Computed values

Q: What does PET-MAD-S 1.6 (machine-learned potential) give for Ag2Te (F-43m) (at 2 GPa)?
A: The atomic volume is 23.3 Å3/atom.
In experiments on Ag2Te (P21/c) at ambient pressure, the volume is 22.61 Å³/atom (diffraction).

Q: What does r2SCAN give for Cs2PbSnBr6 (Fm-3m)?
A: The atomic volume is 40.7 Å3/atom.

Task: estimate the PET-OMat-S (machine-learned potential) result for rock salt germanium carbide (No. 225).
Answer: atomic volume 10.5 Å3/atom

Q: What does PBE give for InNaS2 (No. 166)?
A: The atomic volume is 21.5 Å3/atom.
In the lab, it shows a volume of 20.76 Å³/atom (diffraction).

Q: What does Tersoff (force field) give for diamond cubic silicon (No. 227)?
A: The atomic volume is 20.0 Å3/atom.
When Si (Fd-3m) is measured, the volume is 20.02 Å³/atom (diffraction).

Q: What does LDA give for NbSSe (P-6m2)?
A: The atomic volume is 19.7 Å3/atom.

Q: What does EAM (force field) give for B2 CuPd?
A: The atomic volume is 13.7 Å3/atom.
In the lab, it shows a volume of 13.34 Å³/atom (diffraction).

Task: estimate the r2SCAN result for AlRuTaTi (No. 99).
Answer: atomic volume 15.9 Å3/atom